crystal & symmetry & system & theory & remark & result & experimental value \\
\hline
lead zirconium oxide (PbZrO3) & #99 & - & revTPSS & - & cell volume per atom 14.7 Å3/atom & PbZrO3 (Pbam): volume = 14.27 Å³/atom (100 K, diffraction) \\
vanadium(IV) selenide (VSe2) & - & free-standing 2D crystal, strained +2% along both in-plane axes & SevenNet-0 (machine-learned potential) & - & total energy per atom referenced to zero strain 4.157 meV atom⁻¹; average in-plane stress σ2D (+ tensile, − compressive) 0.987 N/m & - \\
N8PbSi5 & #6 & - & GGA-PBE & - & conduction-band effective mass 0.62 m_0 & - \\
BiFe2O6Sc & #12 & - & r²SCAN & doubtful: it includes the strain energy of another functional's geometry & formation enthalpy -1.65 eV/atom & - \\
GeNi2Pd2Si3 & #6 & - & GGA-PBE & - & a-axis lattice constant 5.451 Å; b 3.427 Å; unit-cell parameter c 6.006 Å; theoretical density 7.209 g/cc; avg. NN distance rNN 2.359 Å; lattice parameter β (conventional cell) 90.31 ° & - \\
H4Mg3O5 & #164 & uniaxial strain ε = +2% along [1-100] & r2SCAN+D3(BJ) & - & directionally averaged hole effective mass (harmonic mean) 1.333 m_0; total energy per atom referenced to zero strain 1.629 meV atom⁻¹; longitudinal stress in uniaxial tension (+) or compression (−) 3.630 GPa & - \\
PdNi3Si4 & Pm & +1% biaxial strain in the (100) plane & GGA-PBE & - & cell volume per atom 13.1 Å3/atom & - \\
GaLiOTe & #156 & - & SevenNet-l3i5 (machine-learned potential) & - & frequency of the lowest Γ-point optical mode (negative values denote imaginary frequencies) -70.01 cm⁻¹ & - \\
Cd4SSeTe2 & #156 & - & HSE06@PBE & - & computed min. direct gap 0.814 eV & - \\
AlP & - & sheet & GFN1-xTB (tight binding) & without LO-TO splitting & highest Γ-point phonon frequency 453 cm⁻¹ & - \\
S8SnTa3 & - & free-standing 2D crystal, in the unit cell of Ti3SnS8 & GGA-PBEsol & - & avg. NN distance rNN 2.464 Å; separation of the outermost nuclei along the surface normal 2.965 Å; average Ta-site bond length (6 nearest neighbors) 2.460 Å & - \\
CoFe2Si & #123 & - & PET-OMat-S (machine-learned potential) & - & formation enthalpy -0.27 eV/atom & - \\
B3GaN2P2 & #187 & - & GFN1-xTB (tight binding) & - & frequency of the lowest Γ-point optical mode (negative values denote imaginary frequencies) -227.6 cm⁻¹ & - \\
Mg2CdZn3O6 & P3m1 & +3% biaxial strain in the (0001) plane & GGA-PBE & - & directionally averaged hole effective mass (harmonic mean) 0.761 m_0; total energy per atom referenced to zero strain 11.49 meV atom⁻¹; mean in-plane stress σ∥ (positive = tensile) 4.564 GPa & - \\
rubidium tin tribromide (RbSnBr3) & #221 & - & PET-OMat-S (machine-learned potential) & - & Hill shear modulus 8.21 GPa; modulus of elasticity (Hill average) 21.57 GPa; elastic modulus C11 44.59 GPa; elastic modulus C12 6.79 GPa; elastic modulus C44 4.33 GPa; ν_VRH 0.315 & - \\
CaMgTe2 & #156 & under biaxial strain of +2.4% in the (0001) plane & GGA-PBEsol & - & low-frequency dielectric constant 7.7 & - \\
Ge4N4OS & #8 & - & PBE+D3 & - & directionally averaged hole effective mass (harmonic mean) 2.078 m_0 & - \\
Ir2PtNiAl4 & Pm & - & PET-OMat-S (machine-learned potential) & - & bulk elastic modulus 180 GPa & - \\
hexagonal tripotassium antimonide & - & - & vdW-DF2 & doubtful: the gap is so narrow that the bands may be inverted & conduction-band effective mass 0.08 m_0 & - \\
cubic potassium tantalum oxide & - & under biaxial strain of -1.6% in the (001) plane & MACE-MPA-0 (machine-learned potential) & - & total energy per atom referenced to zero strain 9.297 meV atom⁻¹; mean in-plane stress σ∥ (positive = tensile) -7.392 GPa & - \\
HfMo4NbRu2 & #123 & - & SevenNet-0 (machine-learned potential) & without LO-TO splitting & highest Γ-point phonon frequency 196 cm⁻¹ & - \\
hexagonal FeGeNi & - & under biaxial strain of +0.8% in the (11-20) plane & LDA (VWN) & - & computed VBM–CBM gap 0.00 eV & - \\
AsIn3P2 & #8 & under biaxial strain of -1% in the (001) plane & GFN1-xTB (tight binding) & - & total energy per atom referenced to zero strain 1.676 meV atom⁻¹; mean in-plane stress σ∥ (positive = tensile) -0.996 GPa & - \\
NaPd2 & #194 & under biaxial strain of +1.2% in the (0001) plane & PET-MAD-S 1.6 (machine-learned potential) & - & cell volume per atom 18.0 Å3/atom & - \\